crystal & symmetry & case & experiment & method & remark & result \\
\hline
rhombohedral indium aluminum gallium oxide InAl$_2$GaO$_6$ & R3 & - & - & r2SCAN meta-GGA & without LO-TO splitting & maximum zone-center phonon frequency (no LO-TO splitting) 705 cm⁻¹ \\
tetragonal intermetallic RuNiAl$_3$ & I4mm & - & - & DFT (PBE) & - & D(E) averaged from about 0.2 eV below to about 0.2 eV above E$_F$ 0.318 states/eV per atom; arithmetic mean of the Voigt and Reuss shear moduli 84.93 GPa; E$_{VRH}$ 216.2 GPa; C$_{11}$ 248.2 GPa; C$_{12}$ 128.8 GPa; C$_{13}$ 104.3 GPa \\
monoclinic GeHfO$_4$ & P2$_1$/c & - & - & DFT (PBE) & - & polycrystalline transverse sound velocity 3.703 km s⁻¹; Debye temperature derived from elastic moduli 549.1 K \\
zirconium tin platinum selenide ZrSn$_2$PtSe$_8$ & - & isolated sheet, under an in-plane biaxial strain of +2.25% & - & DFT (PBEsol) & - & ionization potential (IP) 5.9 eV \\
α-Si$_3$N$_4$ & - & - & Si3N4 (amorphous): electron mass 0.5 m_e (film, approximate value) & DFT (PBE) & - & m$_e$* 0.71 m_e \\
trigonal strontium aluminum silicide SrAl$_2$Si$_2$ & P$\bar{3}$m1 & - & a = 4.19, c = 7.429 Å (trigonal CaAl2Si2-type, powder XRD) & r2SCAN meta-GGA & - & lattice constant a 4.188 Å; c 7.442 Å; D$_{calc}$ 2.905 g/cm^3; average distance from each atom to its closest neighbor 2.657 Å \\
Tl2Ga2SeTe3 & Pma2 & - & - & PET-OMat-S (machine-learned potential) & - & atomic volume 31 Å^3/atom \\
Pt2SnTe6 & P-3m1 & -2% uniaxial strain along [1-100] & - & PBE+D3(BJ)-ATM & - & D(E) averaged from about 0.2 eV below to about 0.2 eV above E$_F$ 0.473 states/eV per atom; E$_{strain}$ 2.427 meV/atom; axial stress under uniaxial loading (tensile positive) -1.417 GPa \\